Computed values

According to GGA-PBE, LiAgTa2O6 (#146) (-1.5% biaxial strain in the (0001) plane, other dimensions held) has an electron effective mass of 0.91 m_e.
According to GGA-PBE, InGa2Al2As5 (Cm) has an electron effective mass of 0.04 m_e.
At the GGA-PBE level, paraelectric LiTaO3 shows an atomic volume of 10.9 A^3/atom. As measured, LiTaO3 (R3c) has a volume of 10.57 Å³/atom (293 K, diffraction).
According to GGA-PBE, NbVN2 (#25) has a lattice parameter along the a axis of 2.776 angstrom, a cell parameter along the b axis of 2.867 angstrom, a unit-cell edge length c of 4.940 angstrom, a ρ of 7.258 g/cc and a ⟨d_NN⟩ of 2.136 angstrom.
At the GW (G₀W₀@PBE) level, MgZnO2 (P3m1) (-1% biaxial strain in the (0001) plane) shows a computed energy gap of 3.44 eV. Experiment gives MgZnO2 (alloy, P63mc) a band gap of 4.5 eV (film).
According to GGA-PBE, GaAlO3 (#167) (on the lattice of InAlO3) has a directionally averaged hole effective mass (harmonic mean) of 0.607 m_e.
According to GGA-PBEsol, TaW3Ag (#8) (+2% uniaxial strain along [001]) (remark: doubtful: the average over energy may be far from the value at the Fermi level itself, and can even change the other way) has a D(E) averaged from about 0.2 eV below to about 0.2 eV above E_F of 0.640 states/eV per atom.
According to r²SCAN, TiO2 (#152) has a lattice parameter along the a axis of 5.710 angstrom, a unit-cell edge length c of 6.273 angstrom, a ρ of 2.246 g/cc, a ⟨d_NN⟩ of 1.808 angstrom, a shortest Ti–neighbor distance in the first coordination shell of 1.808 angstrom and a longest Ti–neighbour distance in the first coordination sphere of 1.808 angstrom. Experiment gives TiO2 (phase not stated) a density of 4.2 g/cm³ (300 K).
According to GGA-PBEsol, Nb3Ni3GeSi2 (#189) (at 12 GPa) has a lattice parameter along the a axis of 6.074 angstrom, a unit-cell edge length c of 3.631 angstrom, a ρ of 8.355 g/cc, a ⟨d_NN⟩ of 2.401 angstrom and a Nb-site bond length averaged over the 15 nearest neighbours of 2.820 angstrom.
At the GFN1-xTB (tight binding) level, GaAl6P7 (#160) (remark: without LO-TO splitting) shows an ω_max(Γ) of 421 cm⁻¹.
According to LAK, BaSnZr2O6 (#123) (at 4 GPa) has a computed lowest direct bandgap of 3.718 eV.
At the PET-OMAD-S (machine-learned potential) level, AlB2-type MgB2 (P6/mmm) shows an atomic volume of 9.5 A^3/atom. In experiments on it, the volume is 9.68 Å³/atom (diffraction).